Simulation summary

Rb$_2$PtC$_2$ in P$\bar{3}$m1, No. 164 (constrained to the K$_2$PtC$_2$ lattice) was studied in DFT-PBE (remark: doubtful), where its static relative permittivity equals 10.8. ilmenite NaSbO$_3$ in R$\bar{3}$, No. 148 (-0.5% isotropic strain within the (0001) plane) was studied in DFT-PBEsol, where its static relative permittivity equals 7.7. Al2PAs in P3m1 (+1.2% shear strain between [1-100] and [0001]) was studied in DFT-PBEsol, where its static relative permittivity equals 11.1. Within DFT (LDA), Li$_2$SrGeS$_4$ in I$\bar{4}$2m, No. 121 (-0.8% isotropic strain within the (001) plane) is found to have a static relative permittivity of 9.3. Within DFT-PBEsol, ZnHF in F-43m is found to have a static relative permittivity of 36.5. Experimentally, unstrained AlAs (zincblende, F-43m) has a static permittivity of 10.06. wurtzite AlAs in P6$_3$mc, No. 186 (+3% isotropic strain within the (0001) plane) was studied in DFT-PBEsol (remark: doubtful), where its static relative permittivity equals 12.1. In experiments on unstrained CdS (hexagonal, P63mc), the static permittivity is 8.9 (single crystal). zinc-blende CdS in F-43m (+1.5% biaxial strain in the (110) plane) was studied in DFT-PBEsol (remark: doubtful), where its static relative permittivity equals 10.2. In experiments on TiO2 (anatase, I41/amd) at ambient pressure, the static permittivity is 31 (298 K, at 1 MHz). Within DFT-PBE, anatase TiO$_2$ in I4$_1$/amd, No. 141 (4.5 GPa) is found to have a static relative permittivity of 51.1. defect chalcopyrite HgGa2S4 in I-4 was studied in DFT-PBE, where its static relative permittivity equals 12.3. α-LiAlO2 in R-3m (+1.2% biaxial strain in the (0001) plane) was studied in DFT-PBEsol, where its static relative permittivity equals 12.1. LiBiO$_3$ in R$\bar{3}$, No. 148 was studied in DFT-PBEsol, where its static relative permittivity equals 14.0. Within DFT-PBE, GeC in P6$_3$mc, No. 186 (constrained to the SiC lattice) is found to have a static relative permittivity of 10.0. Al$_5$P$_3$As$_2$ in R3m, No. 160 was studied in DFT-PBE, where its static relative permittivity equals 10.8. LaH3O3 in P63 was studied in DFT-PBEsol, where its static relative permittivity equals 16.4. SbI$_3$Cl$_8$ in P$\bar{1}$, No. 2 (uniaxial strain ∥ [100]: +1%) was studied in PBE+D3(BJ) (remark: doubtful), where its static relative permittivity equals 7.3. As measured, unstrained LiF (Fm-3m) has a static permittivity of 8.8. LiF in Fm$\bar{3}$m, No. 225 (uniaxial strain ∥ [001]: -0.8%) was studied in DFT-PBEsol, where its static relative permittivity equals 9.2. Experimentally, Ge3N4 (phase not stated) has a static permittivity of 6.5 (film). Within DFT-PBEsol, phenacite-type Ge$_3$N$_4$ is found to have a static relative permittivity of 10.2. Measurements on unstrained CsCl (Pm-3m) find a static permittivity of 7.2. Within DFT-PBEsol, rock-salt CsCl in Fm-3m (-1% biaxial strain in the (001) plane) is found to have a static relative permittivity of 5.8. Experimentally, HfO2 (phase not stated) has a static permittivity of 25 (298 K). Within DFT-PBEsol, tetragonal HfO$_2$ is found to have a static relative permittivity of 53.8. Measurements on unstrained Si3N4 (amorphous) find a static permittivity of 7.5. Si$_3$N$_4$ in Fd$\bar{3}$m, No. 227 (constrained to the Ge$_3$N$_4$ lattice) was studied in DFT-PBEsol, where its static relative permittivity equals 17.6. half-Heusler TiNiGe was studied in PW91, where its static relative permittivity equals 29.1. Experiment gives unstrained AlN (wurtzite, P63mc) a static permittivity of 9.14 (average). w-AlN (+0.5% isotropic strain within the (10$\bar{1}$0) plane) was studied in DFT-PBE, where its static relative permittivity equals 8.8. ScGaN$_2$ in R$\bar{3}$m, No. 166 (constrained to the ScAlN$_2$ lattice) was studied in DFT-PBEsol, where its static relative permittivity equals 36.0. InAl3O6 in R3 (+2% biaxial strain in the (0001) plane, other dimensions held) was studied in DFT-PBEsol, where its static relative permittivity equals 13.1.